First-principles data

When WC-type NbN (space group P-6m2) (-1% biaxial strain in the (10-10) plane) is calculated with PET-OMat-S (machine-learned potential), the volume per atom is 11.0 Å^3/atom. Experiment gives unstrained NbN (P-6m2) a volume of 10.44 Å³/atom (diffraction).
When tetragonal BaAuSn₃ (space group I4mm) is calculated with HISS, the volume per atom is 28.2 Å^3/atom. Experiment gives it a volume of 27.75 Å³/atom (293 K, diffraction).
We ran GFN1-xTB (tight binding) on trigonal In₅GaP₅As (space group P3m1) and found that its volume per atom is 26.0 Å^3/atom.
When hexagonal Mg₂LaZnP₃ (space group P6₃/mmc) is calculated with PET-MAD-S 1.6 (machine-learned potential), the volume per atom is 22.8 Å^3/atom.
We ran HSE06 on tetragonal Cu₃AsS₄ (+2% uniaxial strain along [100]) and found that its volume per atom is 18.6 Å^3/atom. In the lab, unstrained Cu3AsS4 (Pmn21) shows a volume of 18.37 Å³/atom (diffraction).
When tetragonal Cs₃RbTe₂ (space group P4̄m2) (+0.75% biaxial strain in the (001) plane) is calculated with PBEsol, the volume per atom is 55.5 Å^3/atom.
When orthorhombic B₄P₂AsSb (space group Amm2) is calculated with r2SCAN, the volume per atom is 13.7 Å^3/atom.
When orthorhombic ScGaAlN₃ (space group Imm2) (-0.75% uniaxial strain along [010]) is calculated with SCAN+rVV10, the volume per atom is 9.7 Å^3/atom.
When hexagonal NiO₂ (space group P6₃mc) (+0.75% biaxial strain in the (0001) plane) is calculated with vdW-DF-cx (remark: doubtful: it relaxed to a cell whose proportions differ from the given one's by over 8%), the volume per atom is 9.6 Å^3/atom.
We ran LDA on trigonal Ga₄N₃As (space group P3m1) and found that its volume per atom is 13.5 Å^3/atom.
We ran SevenNet-l3i5 (machine-learned potential) on hexagonal Sc₂SbBi (space group P6₃/mmc) and found that its volume per atom is 26.5 Å^3/atom.
We ran HSE06 on triclinic Na₂YAuI₅Br (space group P1) and found that its volume per atom is 38.7 Å^3/atom.